Compound	Symmetry	Functional	Cell volume per atom [Å^3/atom]	experiment
RuPt₄	R3̄m	r2SCAN	14.9	-
BiTi3O6	P-1	r2SCAN	15.2	-
Ba₂Pt₃O₈	R3̄m	r2SCAN	15.6	-
BaCu2TiS4	P3121	HSE06	22.2	-
LiTb₄Ni	P4/mcc	r2SCAN	26.4	-
BaSr₄Si₂Se₄	P2₁/m	r2SCAN	31.1	-
TaGeAs	P4/nmm	LDA	16.2	-
K₃Pd₈Hg	P3m1	r2SCAN	19.4	-
Lu₃TiV₇PO₂₄	P1	HSE06	11.3	-
CsIrPtSiAs	Imm2	PBEsol	23.3	-
ordered Cs₀.₇₅Rb₀.₂₅RaBiTeO₆	P4̄2m	r2SCAN	16.0	-
Nb₂Mo₂O₁₁	P1̄	r2SCAN	14.1	-
Ge₃Se₅	P3̄m1	PBEsol	22.0	-
K₂V(PO₄)₂	P3̄	r2SCAN+U	14.6	K2V(PO4)2 (P4bm): volume 14.28 Å³/atom (diffraction)
ScGaS₃	R3m	r2SCAN+rVV10	21.1	-
ordered MgSe₀.₅S₀.₅	P6₃/mmc	r2SCAN	18.9	-
ceria (CeO2)	Fm-3m	r2SCAN	13.4	volume 13.20 Å³/atom (diffraction)
Nb₃Hg	P4/nmm	r2SCAN	18.9	-
LiWO3	P-1	r2SCAN	10.7	-
Ca2RuCl6	C2/m	r2SCAN	25.8	-
YPtIn	P6̄2m	r2SCAN	21.7	-
MoZnGa2Al12Sb16	I-42m	r2SCAN+rVV10	29.1	-
Be3WN4	P-43m	HSE06	8.9	-
Sr₂CaPtAsTe₂	P6₃/mmc	r2SCAN	29.4	-